| Formula | Symmetry | Case | Theory | Result | experiment |
|---|---|---|---|---|---|
| zincblende cobalt mononitride | - | -3.6% [111] uniaxial strain | PBE | lowest optical phonon at the zone centre (negative if imaginary) 604.0 cm⁻¹ | - |
| hexagonal mercury oxide | - | -0.75% [1-100] uniaxial strain | PBE+D3 | energy relative to the unstrained cell 0.148 meV/atom; uniaxial stress, positive in tension -0.393 GPa | - |
| hexagonal ordered Si0.5Sn0.5 | #187 | - | GW (G₀W₀@PBE) | calculated smallest direct gap 0.668 eV | - |
| rhombohedral ordered MgS0.5Se0.5 | #160 | - | PBE | density 2.660 g/cm³; mean distance to the nearest neighbour 2.498 Å; lattice constant a 4.128 Å; lattice constant c 20.26 Å; mean distance from the Mg site to its 4 nearest neighbours 2.530 Å | - |
| orthorhombic ordered Sr0.5Ca0.5TaO3 | #38 | keeping the SrCaRu2O6 lattice | rev-vdW-DF2 | density of states within about 0.2 eV of the Fermi level 0.248 states/eV per atom | - |
| orthorhombic Co2NiSi2V | #26 | +2.4% (001) biaxial strain | PBE | longest distance from Co to its first shell of neighbours 2.320 Å; strain normal to the (001) plane -3.027 % | - |
| monoclinic ordered Hf0.5Ti0.5NbN2 | #10 | -1% [001] uniaxial strain | PET-OMat-S (machine-learned potential) | volume 10.8 Å³/atom | - |
| cubic perovskite barium titanium oxide | - | -1% (001) biaxial strain | PET-OMat-S (machine-learned potential) | volume 13.0 Å³/atom | unstrained BaTiO3 (Pm-3m): volume = 12.89 Å³/atom (diffraction) |
| orthorhombic InLiO6Sn2 | #25 | - | PBEsol | longest distance from O to its first shell of neighbours 2.286 Å | - |
| monoclinic PtS4W | #10 | at 1.5 gigapascals | r2SCAN | density of states within about 0.2 eV of the Fermi level 0.427 states/eV per atom | - |
| antifluorite lithium telluride | - | - | PET-OMAD-S+D3(BJ) (machine-learned potential) | longitudinal speed of sound in a polycrystal 3.907 km/s; transverse speed of sound in a polycrystal 2.154 km/s; elastic Debye temperature 259.9 K | - |
| GeSe (germanium monoselenide) | - | nanosheet | HSEsol | calculated band gap 1.07 eV | - |